DFT results

* trigonal MgMoO6Te in P312: HSEsol cell volume per atom 11.6 Å³/atom; vs lab value: MgMoO6Te (P21212): volume 13.12 Å³/atom (296 K, diffraction)
* orthorhombic GaO4Ta in Cmmm, uniaxial strain ε = +1% along [100]: DFT-PBEsol cell volume per atom 11.0 Å³/atom
* hexagonal Al2Cu4HfSr in P-6m2: DFT-PBEsol cell volume per atom 17.3 Å³/atom
* orthorhombic InO4RhZn in Imma: DFT-r2SCAN cell volume per atom 11.8 Å³/atom
* VPbO2 in R-3m: DFT-PBEsol net magnetic moment μ 0.43 Bohr magnetons per atom
* orthorhombic CuVZr in Imma: DFT-PBEsol cell volume per atom 15.4 Å³/atom
* cubic ILi6O5P in F-43m: SOGGA shear modulus (VRH average) 36.77 GPa, modulus of elasticity (Hill average) 92.04 GPa, elastic tensor component C11 106.5 GPa, elastic tensor component C12 39.37 GPa, elastic tensor component C44 39.06 GPa
* wurtzite CdTe, uniaxial strain ε = +1% along [0001]: DFT-HSE06 calculated min. direct gap 1.496 eV, energy relative to the unstrained structure 0.602 meV atom⁻¹, axial stress under uniaxial loading (tensile positive) 0.546 GPa; vs lab value: CdTe (P63mc): band gap 1.47 eV (film, UV-Vis absorption)